[r2SCAN meta-GGA] orthorhombic CaLaSi2 in Pmmn, No. 59: volume = 24.8 Å³/atom
[r²SCAN+rVV10] trigonal La2PBr2 in P-3m1, No. 164: volume = 31.5 Å³/atom
[r²SCANh] tetragonal Nd4CdS5F4 in P4/nmm, No. 129: volume = 18.3 Å³/atom
[r2SCAN meta-GGA] triclinic TaSbO5 in P-1, No. 2: volume = 11.8 Å³/atom
[r2SCAN meta-GGA] L12 Pd3Sn: volume = 16.0 Å³/atom; vs experiment: volume = 15.71 Å³/atom (diffraction)
[r²SCAN+rVV10] monoclinic Tl2C2O5 in C2/c, No. 15: volume = 14.9 Å³/atom
[HSE06+D3] ThZnAsN in R-3m: volume = 18.7 Å³/atom
[r²SCAN+rVV10] 3R-Nb2CS2: volume = 16.0 Å³/atom; vs experiment: volume = 15.76 Å³/atom (diffraction)
[r2SCAN meta-GGA] rhombohedral MoB2P4 in R3m, No. 160: volume = 13.6 Å³/atom
[r2SCAN meta-GGA] orthorhombic AcRhSb in Pnma, No. 62: volume = 25.2 Å³/atom
[r²SCAN+rVV10] Cd in P-3m1: volume = 21.5 Å³/atom; vs experiment: Cd (P63/mmc): volume = 21.59 Å³/atom (diffraction)
[r2SCAN meta-GGA] triclinic Na9Li19Si7O28 in P1, No. 1: volume = 10.3 Å³/atom
[DFT (PBE)] hexagonal LaPd2 in P6/mmm, No. 191: volume = 22.9 Å³/atom
[r2SCAN meta-GGA] scheelite-type silver(I) perrhenate: volume = 13.9 Å³/atom; vs experiment: volume = 14.18 Å³/atom (297 K, diffraction)
[r2SCAN meta-GGA] bct erbium rhodium boride: volume = 11.5 Å³/atom; vs experiment: volume = 11.45 Å³/atom (diffraction)
[r²SCAN+rVV10] AuBO3 in P63/mmc: volume = 10.9 Å³/atom
[HSE06+D3] AgScP2S6 in P-31c: volume = 20.2 Å³/atom; vs experiment: volume = 21.28 Å³/atom (diffraction)
[r2SCAN meta-GGA] orthorhombic CeNiGa2 in Cmcm, No. 63: volume = 18.9 Å³/atom
[r2SCAN meta-GGA] tetragonal Nb5Te4 in I4/m, No. 87: volume = 22.2 Å³/atom; vs experiment: volume = 21.63 Å³/atom (diffraction)
[r²SCAN+rVV10] monoclinic BaIr2Ge2 in P21/c, No. 14: volume = 21.7 Å³/atom
[r²SCAN+rVV10] orthorhombic CsN2 in Immm, No. 71: volume = 24.5 Å³/atom
[r2SCAN meta-GGA] monoclinic Ag2Au3S5 in C2/m, No. 12: volume = 21.5 Å³/atom
[DFT (PBEsol)] NaSrMgAg in P4/nmm: volume = 29.9 Å³/atom
[r²SCAN+rVV10] tetragonal BaRh2B2 in I4/mmm, No. 139: volume = 17.3 Å³/atom; vs experiment: volume = 17.24 Å³/atom (diffraction)
[r2SCAN meta-GGA] rhombohedral Y2Al2C3 in R-3m, No. 166: volume = 13.9 Å³/atom
[r2SCAN meta-GGA] trigonal Mg2Zr4C5 in P-3m1, No. 164: volume = 13.2 Å³/atom
[optB86b-vdW] hexagonal ZrSe2 (zirconium(IV) selenide) in P63/mmc, No. 194: volume = 27.6 Å³/atom
[r²SCAN+rVV10] trigonal NaTlMg2Cl6 in P-31m, No. 162: volume = 26.2 Å³/atom
[r2SCAN meta-GGA] Na2SrGeO4 in P-421c: volume = 13.7 Å³/atom
[r2SCAN meta-GGA] trigonal Zn3(AsO4)2 (trizinc diarsenate) in P-3, No. 147: volume = 12.9 Å³/atom; vs experiment: Zn3(AsO4)2 (P21/c): volume = 11.87 Å³/atom (diffraction)
[r²SCAN+rVV10] hexagonal SrCuBi in P63/mmc, No. 194: volume = 27.1 Å³/atom
[r²SCAN+rVV10] orthorhombic ScTe5 in Cmcm, No. 63: volume = 33.6 Å³/atom